- Sr3Ca5N4Se (Cm): r2SCAN+D3(BJ)-ATM volume 24.1 Å³ per atom
- Cd$_{3}$Zn$_{3}$SeTe$_{5}$ (P3m1), pressurized to 1.5 GPa: MACE-MPA-0 (machine-learned potential) volume 31.1 Å³ per atom
- HgZn$_{3}$S$_{4}$ (P$\bar{4}$3m): Stillinger-Weber (force field) volume 21.2 Å³ per atom
- Al$_{2}$GeSi (Cm): PBEsol volume 17.2 Å³ per atom
- MoWS$_{2}$Se$_{2}$ (Cm): r2SCAN+rVV10 volume 19.4 Å³ per atom
- Nb$_{2}$MoO$_{8}$ (P1), under biaxial strain of +1.6% in the (001) plane: r2SCAN volume 14.4 Å³ per atom
- MgMnTeO$_{6}$ (P312): mBEEF (remark: not the ground state) volume 10.8 Å³ per atom
- Y$_{2}$CuAgSn (Amm2), pressurized to 4 GPa: PET-OMAD-S (machine-learned potential) volume 20.5 Å³ per atom
- VTa$_{2}$NbC$_{4}$ (Cmmm): PET-MAD-S 1.6 (machine-learned potential) volume 10.6 Å³ per atom
- BaCa3Te4 (Pm-3m): vdW-DF-cx volume 34.6 Å³ per atom
- ScSi$_{2}$ (scandium disilicide) (I4$_{1}$/amd): r2SCAN volume 17.3 Å³ per atom; vs expt.: ScSi2 (P6/mmm): volume 15.02 Å³/atom (diffraction)
- In$_{2}$NAs (P$\bar{4}$m2), under biaxial strain of -1.6% in the (001) plane: PBEsol volume 20.9 Å³ per atom